Simulation summary

Crystal & Symmetry & Functional & Remark & V/N [Å^3/atom] & experimental value \\
\hline
orthorhombic YF₃ & - & DFT (PBE) & - & 13 & volume = 11.95 Å³/atom (diffraction) \\
NbS2Cl2 & C2/m & BLYP & it relaxed far from the starting structure & 44 & volume = 21.90 Å³/atom (diffraction) \\
jadarite (NaLiHSiB₃O₈) & - & DFT (PBE) & - & 10 & volume = 9.90 Å³/atom (298 K, diffraction) \\
Au & Fm-3m & vdW-DF3-opt2 & - & 18 & volume = 16.96 Å³/atom (diffraction) \\
rock-salt NiO & - & BLYP & - & 10 & volume = 9.12 Å³/atom (diffraction) \\
orthorhombic Ce1 Pt1 & #63 & PBE0 & - & 25 & volume = 23.78 Å³/atom (diffraction) \\
orthorhombic LuFeO3 & Pnma & DFT-LDA & - & 10 & volume = 10.94 Å³/atom (diffraction) \\
alpha-Ti & - & PBE+D3 & - & 16 & volume = 17.64 Å³/atom (diffraction) \\